PtIrGeSi (Pm) by PBE => average volume per atom 15.6 A^3/atom
Pb2CuTeO6 (I4/m) by SevenNet-0 (machine-learned potential) => min. optical phonon freq. at Γ (imag. as negative) -77.08 1/cm
ordered Na0.5Li0.5BiO3 (#146) by SevenNet-l3i5 (machine-learned potential) => ΔHf -1.17 eV/atom
HfW2MoN4 (#164), +3% biaxial strain in the (10-10) plane by r2SCAN => average volume per atom 10.9 A^3/atom
CdP4 (P41212) by r2SCAN => electron effective mass m* 0.88 mₑ
ordered Ta0.4Nb0.6C (#71) by MACE-MPA-0 (machine-learned potential) => G_VRH 196.3 GPa, modulus of elasticity (Hill average) 497.3 GPa, Poisson's ratio from the Hill-averaged bulk and shear moduli 0.267, vL (polycrystal) 7.755 km s⁻¹, polycrystalline transverse sound velocity 4.373 km s⁻¹, Debye characteristic temperature from elastic data 644.7 K
CaIn2Si2 (#99), +1% biaxial strain in the (001) plane by PET-MAD-S 1.6 (machine-learned potential) => strain energy 1.465 meV/atom, mean in-plane normal stress in the tension-positive convention 0.816 GPa
ThRh2 (#194), at 1.5 GPa by PBEsol => average volume per atom 18.2 A^3/atom [experimental value: ThRh2 (P63/mmc) at ambient pressure: volume = 18.09 Å³/atom (diffraction)]
KNbSe3 (#160) by PBE => density 4.359 g/cm³, mean NN distance 2.648 Å, unit cell dimension a 7.266 Å, cell length c 9.221 Å, mean first-shell distance ⟨R⟩ for the Se site 2.402 Å
Sc2Se2Te, two-dimensional (2D) nanosheet, on the lattice of Ga2Se2Te by r2SCAN => ionization potential (IP) 5.40 eV
CdMnS2 (Cm), -2.4% uniaxial strain along [010] by PET-OMat-S (machine-learned potential) => strain energy 1.978 meV/atom, axial stress under uniaxial loading (tensile positive) -1.127 GPa
ZrAg (#221) by PBEsol => ΔHf 0.00 eV/atom
Fe5B2P (#140) by LDA => net magnetic moment μ 0.83 μ_B/atom [experimental value: saturation moment per atom = 1.075 μB (tetragonal Cr5B3-type, single crystal, magnetisation)]
ordered BaSi0.5Ge0.5F6 (#12) by optB86b-vdW => hole eff. mass (directional harmonic avg.) 3.402 mₑ
LiAgB2Si2 (#164), at 4.5 GPa by PBE => unit cell dimension a 3.399 Å, cell length c 7.704 Å, density 4.149 g/cm³, mean NN distance 2.215 Å, smallest first-neighbour distance of silver 2.827 Å, first-shell Ag bond distance (max.) 2.904 Å
Co2AgPd (P2/m), +1% uniaxial strain along [001] by PBEsol => first-shell Ag bond distance (max.) 2.675 Å, mean lateral strain ε_lat -0.317 %
CdPSe3 (R-3), +2% biaxial strain in the (0001) plane, other dimensions held by HSE06@PBE => calculated band-gap energy 1.83 eV [experimental value: unstrained CdPSe3 (rhombohedral, R-3): band gap = 2.28 eV]
WSe3 (#129) by PBEsol => average volume per atom 33.4 A^3/atom
Ti2NbTa2C5 (#160) by PBE => mean density of states in a window of roughly ±0.2 eV centred on EF 0.312 states/eV per atom
Ru2MnPt3Ni2 (#65) by PBEsol => average volume per atom 13.1 A^3/atom
TiTaC2 (#166) by PBE => mean density of states in a window of roughly ±0.2 eV centred on EF 0.295 states/eV per atom, average Fermi velocity 6.818 10⁵ m/s
CrFe3 (R-3m) by vdW-DF (remark: not the ground state; doubtful) => calculated band-gap energy 0.00 eV
Fe3Co2Ni (Cmmm) by WC => calculated band-gap energy 0.00 eV
TaPtGe (#129), at 2 GPa by r2SCAN => unit cell dimension a 3.900 Å, cell length c 6.633 Å, density 14.77 g/cm³, mean NN distance 2.604 Å, smallest first-neighbour distance of tantalum 2.758 Å, first-shell Ta bond distance (max.) 2.869 Å
ZrSSe, two-dimensional (2D) nanosheet, on the lattice of SnSSe by HSE06@PBE (remark: doubtful) => ionization potential (IP) 6.46 eV
Mg5ZnO6 (#38) by HSE06 => calculated band-gap energy 3.89 eV
ScAg2 (#139), on the lattice of ScCu2 by PBEsol => mean density of states in a window of roughly ±0.2 eV centred on EF 0.314 states/eV per atom, average Fermi velocity 5.776 10⁵ m/s
PbPdF4 (#140) by PBE => average volume per atom 16.3 A^3/atom
TiVO4 (#14) by PBE => mean density of states in a window of roughly ±0.4 eV centred on EF 0.424 states/eV per atom, spin polarisation near the Fermi level 90.17 %, maximum spin magnetic moment on a single atom 0.756 Bohr magnetons
Fe6Co6PtNi (#99) by PBE => unit cell dimension a 2.853 Å, cell length c 20.29 Å, density 9.477 g/cm³, mean NN distance 2.455 Å, smallest first-neighbour distance of platinum 2.662 Å, first-shell Pt bond distance (max.) 3.055 Å
La2Ti2O7 pyrochlore, +3% biaxial strain in the (001) plane by r2SCAN => hole eff. mass (directional harmonic avg.) 0.668 mₑ, strain energy 21.48 meV/atom, mean in-plane normal stress in the tension-positive convention 8.842 GPa
In2GaAl3Sb6 (#8) by PBE (remark: doubtful: the gap is so narrow that the bands may be inverted) => hole eff. mass (directional harmonic avg.) 0.049 mₑ